Simulation summary

D022 NbPd3 (I4/mmm)
functional: r2SCAN
cell length a: 3.901 Å
c-axis lattice parameter: 8.027 Å
crystallographic density Dx: 11.21 g/cm3
nearest-neighbor distance averaged over all atoms: 2.758 Å
shortest bond length from Nb to its first coordination sphere: 2.758 Å
maximum distance from Nb to its first-shell neighbors: 2.798 Å
experiment: a = 3.895, c = 7.913 Å (diffraction)

WTaTiC3 (P-6, hexagonal)
functional: HSE06
calculated Eg: 0.00 eV

Ca2Mg2AsS2Cl (Imm2, orthorhombic)
functional: HSE06
calculated minimum direct band gap: 2.816 eV

BaCaBi2O4I2 (Amm2, orthorhombic), +3% biaxial strain in the (001) plane, other dimensions held
functional: r2SCAN
total energy per atom referenced to zero strain: 16.47 meV atom⁻¹
mean biaxial stress (tension positive): 3.475 GPa

manganese ditelluride (P63/mmc, hexagonal)
functional: LDA
remark: not the ground state
volume: 24.5 Å³/atom
experiment: MnTe2 (Pa-3): volume = 27.89 Å³/atom (diffraction)

Mg2BeHgZn2Te6 (C2, monoclinic), +2.25% shear strain between [100] and [010]
functional: DD-r2SCANH
calculated Eg: 2.33 eV

Pb3BeN2O (P4/mmm, tetragonal)
functional: MACE-MPA-0 (machine-learned potential)
E_f: -0.09 eV per atom

HgMgSe2 (Pmc21), +1.2% biaxial strain in the (001) plane
functional: r2SCAN0
calculated minimum direct band gap: 2.433 eV

Ba2CN2Cl2 (C2/m, monoclinic)
functional: HSE06
Debye temperature from elastic wave velocities: 217.5 K

LiYTe2 (P4/mmm, tetragonal)
functional: vdW-DF-cx
single-crystal elastic constant C13: 20.15 GPa
single-crystal elastic constant C33: 142.6 GPa
single-crystal elastic constant C44: 17.38 GPa
isotropic Poisson ratio (VRH): 0.276
longitudinal sound velocity vl (polycrystalline): 4.091 km/s
vt (polycrystal): 2.275 km/s

Ni2AgGa (I4/mmm, tetragonal)
functional: HSE03+SOC
DOS within ~0.2 eV of EF: 0.269 states/eV per atom
average vF: 8.927 10⁵ m/s

W2RhCu (I4/mmm)
functional: SOGGA
E_f: 0.17 eV per atom

TaIrCoAl (R3m, rhombohedral), -1% biaxial strain in the (110) plane
functional: HSE06
magnetization M: 0.00 μB per atom

Mo3W (Pm-3n, cubic)
functional: HSE06
DOS within ~0.4 eV of EF: 0.475 states/eV per atom
largest normal-mode wavenumber at the simulation cell's Brillouin-zone center: 266.4 1/cm

SrSb2O4 (C2/m, monoclinic)
functional: r2SCAN+D3(BJ)
mh* (harmonic average over directions): 1.733 m0

SrAgCuZn (R3m)
functional: r2SCAN
remark: doubtful
c-axis Drude plasma frequency: 3.384 eV
ρ0λ along c: 29.23 10⁻¹⁶ Ω m²

ZrTaGa (Imma, orthorhombic)
functional: LDA
DOS within ~0.2 eV of EF: 0.726 states/eV per atom

LiBa2AgSb2 (P-6m2, hexagonal)
functional: PBE0-1/3
calculated minimum direct band gap: 2.270 eV

ScGaN2 (P3m1), -3% uniaxial strain along [1-100]
functional: r2SCAN
total energy per atom referenced to zero strain: 6.731 meV atom⁻¹
σ (uniaxial, tension positive): -5.494 GPa

VRh3 (Pm-3m), -1.2% uniaxial strain along [001]
functional: PBEsol
DOS within ~0.2 eV of EF: 0.584 states/eV per atom
average vF: 4.914 10⁵ m/s
total energy per atom referenced to zero strain: 1.981 meV atom⁻¹
σ (uniaxial, tension positive): -4.056 GPa

CdGaAsS (R3m, rhombohedral)
functional: HLE16
electron effective mass: 0.09 m0

CuInGeS4 (I-4, tetragonal), +3% biaxial strain in the (100) plane, other dimensions held
functional: LDA
calculated minimum direct band gap: 0.923 eV

ThOHBr (R-3m)
functional: RS-DDH
calculated Eg: 5.19 eV

Sr3Se2Te (P-3m1, trigonal)
functional: PBEsol
bulk modulus B: 42 GPa